DFT results

Crystal; Symmetry; System; Functional; Remark; Result; lab value
orthorhombic La₃InGe; Fmmm, orthorhombic; Zn_In defect, substituted fraction x = 1/6; HISS; -; DOS within ~0.4 eV of E_F 0.601 states/eV per atom; -
tetragonal Sc₄AgCu; P4/mmm, tetragonal; -; PBEsol; -; K_0 74 GPa; -
monoclinic SnSe; P2₁/m, monoclinic; 2D form, 4 layers thick; LDA; doubtful: the cells may differ in a second way, such as a distortion that only some of them made, so their differences needn't come from the stated change; electron affinity 4.1 eV; SnSe (orthorhombic (GeS-type, Pnma)): electron affinity 4.03 eV ((100) face, photoemission plus optical absorption)
trigonal Hf₃Fe₂In₃; P31m, trigonal; Cd_In defect, substituted fraction x = 1/9; PBEsol; -; substitution energy 0.3 eV; -